In experiments on MoO2 (P21/c), the volume is 10.96 Å³/atom (diffraction).
Task: estimate the DFT (PBEsol) result for MoO2 (Fd-3m).
Answer: volume 11.2 Å³/atom